DFT results

hexagonal MoP
functional: WC
near-Fermi-level density of states (DOS, window half-width ≈ 0.2 eV): 0.387 states/eV per atom
mean Fermi speed: 6.258 10⁵ m/s
orientationally averaged unscreened plasma frequency: 5.536 eV
ab-plane unscreened plasma frequency: 5.234 eV
Drude ħω_p (c-axis component): 6.095 eV
ρ × λ (directional average): 11.06 10⁻¹⁶ Ω m²

TaSbS<sub>5</sub> (Pm)
functional: r²SCAN+rVV10
remark: doubtful: it includes the strain energy of another functional's geometry
E<sub>form</sub>: -0.47 eV per atom

ordered PbS<sub>0.2</sub>Se<sub>0.8</sub> (Immm), +2.4% uniaxial strain along [001]
functional: r2SCAN
lattice constant a: 4.280 Å
lattice parameter b: 6.135 Å
cell length c: 22.23 Å
mass per unit volume: 7.877 g/cm3
average nearest-neighbor distance ⟨d<sub>NN</sub>⟩: 3.053 Å
smallest first-neighbour distance of sulfur: 3.019 Å

Ga<sub>2</sub>InN<sub>3</sub> (P3m1)
functional: GW (G0W0@PBE)
calculated direct band gap: 0.946 eV

ThFe2H2 (P6/mmm)
functional: LDA
near-Fermi-level density of states (DOS, window half-width ≈ 0.2 eV): 0.988 states/eV per atom
spin polarization around the Fermi energy: -36.90 %
maximum local spin moment: 1.237 μB

WMoS<sub>2</sub>Te<sub>2</sub> (P-6m2)
functional: optB88-vdW
atomic volume: 22.4 Å^3/atom

MoTi<sub>3</sub>N<sub>2</sub> (Pc)
functional: PBE
atomic volume: 12.5 Å^3/atom

Pd<sub>9</sub>PtFeMn (P3m1), on the lattice of MnFePtNi9
functional: PBE
average nearest-neighbor distance ⟨d<sub>NN</sub>⟩: 2.514 Å
mean distance d<sub>avg</sub> of the 12 nearest atoms from the Pd site: 2.542 Å

Ag2GaBSi2 (P-6m2)
functional: PET-OMAD-S (machine-learned potential)
atomic volume: 16.1 Å^3/atom

Mn4CAs2 (P-62m)
functional: PBE
atomic volume: 12.2 Å^3/atom

AlNiCoMn (P4mm), +2.25% shear strain between [110] and [001]
functional: RPBE
magnetization M: 1.15 μB/atom
experiment: unstrained AlNiCoMn (alloy, Pm-3m): saturation moment per atom = 1.175 μB (5 K, magnetisation isotherm to 50 kOe)

ordered Cd<sub>0.25</sub>Zn<sub>0.75</sub>S (P3m1), +1% biaxial strain in the (0001) plane
functional: Stillinger-Weber (force field)
total energy per atom referenced to zero strain: 1.837 meV atom⁻¹
mean biaxial stress (tension positive): 1.429 GPa

Hg<sub>2</sub>PCl (R3m)
functional: PET-MAD-S 1.6 (machine-learned potential)
E<sub>form</sub>: -0.20 eV per atom

rock salt RbBr (Fm-3m), -1.5% biaxial strain in the (110) plane
functional: PBE
mass per unit volume: 3.235 g/cm3
average nearest-neighbor distance ⟨d<sub>NN</sub>⟩: 3.457 Å
smallest first-neighbour distance of bromine: 3.457 Å
longest Br bond length in the first coordination shell: 3.505 Å
ε<sub>⊥</sub> (normal to the (110) plane): 1.218 %
experiment: unstrained RbBr (Fm-3m): density = 3.36 g/cm³

ordered W<sub>0.5</sub>Mo<sub>0.5</sub>O<sub>3</sub> (P4cc), +0.5% biaxial strain in the (001) plane
functional: PBEsol
total energy per atom referenced to zero strain: 0.010 meV atom⁻¹
mean biaxial stress (tension positive): 0.713 GPa

VHfN<sub>2</sub> (P4/mmm), spins ferromagnetic
functional: PBEsol
near-Fermi-level density of states (DOS, window half-width ≈ 0.4 eV): 0.689 states/eV per atom
spin polarization around the Fermi energy: 32.26 %

monoclinic WMgO<sub>4</sub>, +0.8% biaxial strain in the (100) plane
functional: AM05
remark: doubtful
hole effective mass m<sub>h</sub>* harmonically averaged over directions: 3.687 mₑ

B4 ZnO, +2.4% uniaxial strain along [0001]
functional: LDA
calculated VBM–CBM gap: 0.99 eV
experiment: unstrained ZnO (P63mc): band gap = 3.44 eV

ordered Sn<sub>0.25</sub>Ge<sub>1.75</sub>Pb (Cm)
functional: LDA
calculated VBM–CBM gap: 0.00 eV

L12-ordered AuFe<sub>3</sub>
functional: LDA
bulk modulus B<sub>0</sub>: 169 GPa

Al<sub>2</sub>GaAs<sub>3</sub> (P3m1), +1% biaxial strain in the (0001) plane
functional: r2SCAN
ε<sub>⊥</sub> (normal to the (0001) plane): -0.455 %

GaAl5N3P3 (Cm), -1% biaxial strain in the (001) plane
functional: PBE0@PBE
calculated direct band gap: 1.685 eV

fluorite-type CuAl<sub>2</sub> (Fm-3m), started as I4/mmm
functional: SCAN
near-Fermi-level density of states (DOS, window half-width ≈ 0.2 eV): 0.270 states/eV per atom
mean Fermi speed: 11.95 10⁵ m/s

A15 Ta<sub>3</sub>Si
functional: r2SCAN
atomic volume: 16.6 Å^3/atom